First-principles data

With PBE, we obtain for Li2CuO2 (space group Immm) a net magnetization of 0.00 μB/atom. As measured, it has a saturation moment per atom of 0.198 μB (single crystal, in a saturating field, 1.45 K, pulsed-field magnetization to 60 T).